Computed values

formula  symmetry  theory  calculated bandgap [eV]  experimental value
2H-CuAlO2  -  DD-RSH-CAM  4.27  -
MgTe  F-43m, cubic  HSE06 hybrid DFT  3.26  band gap = 3.5 eV (quoted in the Experimental column of Table 1)
BaZnSi2N4  I-4, tetragonal  Hartree-Fock  9.18  -
CaMg2Al2N4  Cm, monoclinic  evGW0@r2SCAN  3.73  -